Simulation summary

SrAs2O6 [C2/m] / DFT (r2SCAN) (remark: without LO-TO splitting) / maximum zone-center phonon frequency (no LO-TO splitting) 853 1/cm
Ge₃Si₁₁ [R3m], ε_[11̄00] = +1.6%, uniaxial / hybrid DFT (HSE06) (remark: without LO-TO splitting) / maximum zone-center phonon frequency (no LO-TO splitting) 510 1/cm
LaRhGe₃ [I4mm] / DFT-PBEsol (remark: without LO-TO splitting) / maximum zone-center phonon frequency (no LO-TO splitting) 266 1/cm; vs expt.: highest zone-centre phonon 267.1 cm⁻¹ (body-centred tetragonal, non-centrosymmetric, single crystal, 10 K, Raman scattering)
L10 MnAl / DFT-PBEsol (remark: without LO-TO splitting) / maximum zone-center phonon frequency (no LO-TO splitting) 345 1/cm